At the EAM (force field) level, trigonal PdFe (space group P-3m1, no. 164) shows an incompressibility of 148 GPa.

According to PET-OMat-S (machine-learned potential), rhombohedral ZrTaCN (space group R3m, no. 160) (+3% isotropic strain within the (0001) plane) has a mean atomic volume of 12.2 Å^3/atom.

According to r2SCAN, Nb2RuCu (space group P4/mmm) (-3% uniaxial strain along [001]) has a mean atomic volume of 15.4 Å^3/atom.

According to MEAM (force field), tetragonal CuPt (space group P4/mmm, no. 123) (under an applied pressure of 4.5 GPa) has a mean atomic volume of 13.2 Å^3/atom.

According to PBE0, tetragonal Ba2ZrTiO6 (space group P4/mmm, no. 123) has a computed VBM–CBM gap of 4.01 eV. In the lab, Ba2ZrTiO6 (alloy, Pm-3m) shows a band gap of 3.3 eV (diffuse reflectance).

At the PBEsol level, a sheet of Ge2SSe (remark: doubtful: it relaxed to a cell whose proportions differ from the given one's by over 8%; without LO-TO splitting) shows a highest Γ-point phonon frequency of 311 cm^-1.

At the PBEsol level, CdZn3S2Se2 (space group R3m) (+1.2% biaxial strain in the (11-20) plane) shows a lowest optical phonon frequency at Γ (imaginary shown as negative) of 38.56 cm^-1.

At the PET-OMat-S (machine-learned potential) level, trigonal Sn5Ge7 (space group P3, no. 143) shows a lowest optical phonon frequency at Γ (imaginary shown as negative) of 41.91 cm^-1.

According to PBE, orthorhombic CdCoO2 (space group Pmmm, no. 47) (remark: doubtful) has a density of electronic states g(E) within roughly 0.4 eV on either side of the Fermi level of 0.495 states/eV per atom.

At the MACE-MPA-0 (machine-learned potential) level, Nb5Co11 (space group P4mm) shows a heat of formation of -0.06 eV per atom.

At the LDA level, antiperovskite Na3OCl (-2% isotropic strain within the (001) plane) shows a mean atomic volume of 16.3 Å^3/atom. When unstrained Na3OCl (Pm-3m) is measured, the volume is 18.18 Å³/atom (diffraction).

According to r2SCAN, C5Si (space group P3m1) (+1.5% biaxial strain in the (0001) plane) has a hole eff. mass (directional harmonic avg.) of 0.484 mₑ, a total energy per atom referenced to zero strain of 7.713 meV atom⁻¹ and an avg. in-plane stress (+ = tension) of 11.34 GPa.

At the PBEsol level, orthorhombic PbIn2O4 (space group Ama2, no. 40) shows a mean atomic volume of 18.2 Å^3/atom.

According to PBE+D3(BJ), MgSn3O4 (space group Cm) (+1.2% uniaxial strain along [001]) has a lattice constant b of 4.349 Å, a cell length c of 11.64 Å, a ρ of 5.730 g/cm^3, a ⟨dNN⟩ of 2.101 Å, a minimum first-shell distance around O of 1.972 Å and a distance from oxygen to the furthest atom in its first coordination sphere of 2.748 Å.

At the r2SCAN level, orthorhombic WMo2Si6 (space group C222, no. 21) (under uniaxial strain of -2.4% in the [001] direction, other dimensions fixed) shows a total energy per atom referenced to zero strain of 11.69 meV atom⁻¹ and a uniaxial stress (tension positive) of -11.97 GPa.

At the PBEsol level, AuNi3 (space group R-3m) (on the lattice of AuCu3) shows a total magnetic moment per atom of 0.47 μB/atom. In experiments on unstrained Ni0.75Au0.25 (alloy, Fm-3m), the saturation moment per atom is 0.32 μB (quenched solid solution, from saturation magnetisation extrapolated to 0 K).

At the GW (G0W0@PBE) level, wurtzite MgO (space group P63mc, no. 186) shows a computed VBM–CBM gap of 5.64 eV. As measured, MgO (rock-salt, Fm-3m) has a band gap of 8.0 eV (approximate value).

At the PBEsol level, trigonal Zn4S2SeTe (space group P3m1, no. 156) (P3m1 ordering, 40% unlike pairs) shows a relative energy taking the P3m1 atomic ordering with 20% unlike-species pairs as zero of 0.688 meV atom⁻¹.

According to PBEsol, ScAl3O6 (space group R32) (R32 order with 38% unlike pairs) has a heat of formation of -3.22 eV per atom.

According to PET-MAD-S 1.6 (machine-learned potential), tetragonal Cu2AsF (space group P-4m2, no. 115) has a lowest optical phonon frequency at Γ (imaginary shown as negative) of -59.12 cm^-1.

At the r2SCAN level, monoclinic Na2LiFeF6 (space group P21/c, no. 14) shows a maximum site-projected spin moment of 4.280 Bohr magnetons.

According to PBEsol, a sheet of TaSnSe4 (-1% biaxial strain in its plane) has a work function φ of 5.31 eV.

At the LDA level, orthorhombic ordered Hf0.25Zr0.75O2 (space group C222, no. 21) shows a lattice constant a of 5.612 Å, a lattice constant b of 10.55 Å, a cell length c of 5.613 Å, a ρ of 5.797 g/cm^3, a ⟨dNN⟩ of 2.046 Å and a minimum first-shell distance around Zr of 2.052 Å.

At the PBEsol level, Ag2PdSn (space group P4/nmm) (on the lattice of Ag2NiSn) shows a density of electronic states g(E) within roughly 0.2 eV on either side of the Fermi level of 0.344 states/eV per atom.